DFT results

When Ir6O36SbSc17 (space group P1, triclinic) is calculated with r²SCANh, the calculated band gap is 3.16 eV.
When Ca2Zn6Al (space group P-3m1) is calculated with r²SCAN+rVV10, the calculated band gap is 0.00 eV.
We ran HSE06 hybrid DFT on the holmium silver selenide HoAgSe2 (space group P2_12_12_1, orthorhombic) (remark: 4f levels left out) and found that its calculated band gap is 1.95 eV.
When LaOSbSe2 (space group P4/nmm, tetragonal) is calculated with HSE06 hybrid DFT, the calculated band gap is 0.16 eV. Experiment gives it a band gap of 1.0 eV (powder, diffuse reflectance).
We ran r2SCAN meta-GGA on ordered Ta0.5Nb1.5Ni (space group Fmm2, orthorhombic) and found that its calculated band gap is 0.00 eV.
When the Sr-Ca-Pb compound SrCaPb (space group Pnma, orthorhombic) is calculated with HSE06 hybrid DFT, the calculated band gap is 0.65 eV.
When the Sr-Bi compound SrBi2 (space group C2/m, monoclinic) is calculated with r²SCAN+rVV10, the calculated band gap is 0.00 eV.
When the neodymium vanadium germanide NdVGe3 (space group P6_3/mmc, hexagonal) is calculated with r2SCAN meta-GGA (remark: 4f levels left out), the calculated band gap is 0.00 eV.
When LiScSi2O6 (space group C2/c) is calculated with HSE06 hybrid DFT, the calculated band gap is 7.10 eV.
When KV3O8 (space group P21/m) is calculated with DD-r²SCANH, the calculated band gap is 4.34 eV. In experiments on KV3O8 (P21/m), the band gap is 1.91 eV (powder, diffuse reflectance).
When Ga2SiTe (space group I-42d, tetragonal) (start: r²SCAN) is calculated with GW (G₀W₀@r²SCAN), the calculated band gap is 1.53 eV.
When the zirconium niobium nitride Zr4NbN4 (space group I4/m, tetragonal) is calculated with r2SCAN meta-GGA, the calculated band gap is 0.00 eV.
When CdZnS2 (space group P-4m2) is calculated with DD-r²SCANH with spin-orbit coupling, the calculated band gap is 3.08 eV.
When ordered Hf0.125Ti0.875O2 (space group Immm, orthorhombic) is calculated with r²SCANh, the calculated band gap is 3.19 eV.
When La2Mg2Sb3 (space group R-3m) is calculated with r²SCAN+rVV10, the calculated band gap is 0.00 eV.
We ran HSE06 hybrid DFT on columbite-type MgO6V2 and found that its calculated band gap is 3.72 eV.
We ran HSE06 hybrid DFT on MgSc2Te4 (space group Fd-3m) and found that its calculated band gap is 1.13 eV.
When GeCN3H6I3 (space group P2_1/c, monoclinic) is calculated with DD-r²SCANH with spin-orbit coupling, the calculated band gap is 3.99 eV.
When fluorite-type ScH2 (space group Fm-3m) is calculated with r2SCAN meta-GGA, the calculated band gap is 0.00 eV.
We ran DFT (PBEsol) on Sr5Tl3 (space group I4/mcm) and found that its calculated band gap is 0.00 eV.
When Ag2CdGeTe4 (space group I-4, tetragonal) is calculated with HSE06 hybrid DFT, the calculated band gap is 0.81 eV.
When the neodymium zirconium titanium oxide Nd4Zr3TiO14 (space group R-3m, rhombohedral) is calculated with r2SCAN meta-GGA (remark: 4f levels left out), the calculated band gap is 3.63 eV.
We ran HSE06 hybrid DFT on GeHf3O8 (space group I-42m, tetragonal) and found that its calculated band gap is 6.38 eV.
When the barium magnesium gallium nitride BaMg2Ga2N4 (space group P4/m, tetragonal) is calculated with HSE06 hybrid DFT, the calculated band gap is 2.86 eV.
We ran HSE06 hybrid DFT on half-Heusler NiSnTh and found that its calculated band gap is 0.55 eV.
We ran HSE06 hybrid DFT on the ruthenium aluminum silicide Ru3Al2Si4 (space group Cmcm, orthorhombic) and found that its calculated band gap is 0.00 eV.
We ran r2SCAN meta-GGA on BaW2O6 (space group Cmcm) and found that its calculated band gap is 0.00 eV.
When ordered As2Te2.5Se0.5 (space group Cm, monoclinic) is calculated with HSE06 hybrid DFT, the calculated band gap is 0.54 eV.
When CF3NaO3S (space group R-3, rhombohedral) is calculated with HSE06 hybrid DFT, the calculated band gap is 8.43 eV.
We ran HSE06 hybrid DFT on AuSbSO2F6 (space group P21/c) and found that its calculated band gap is 2.90 eV.
When the calcium magnesium arsenide CaMg2As2 (space group P-3m1, trigonal) is calculated with HSE06+D3, the calculated band gap is 1.81 eV.
We ran DD-r²SCANH with spin-orbit coupling on zinc blende CdS and found that its calculated band gap is 2.58 eV. Experiment gives it a band gap of 2.4 eV (zincblende, 300 K, direct).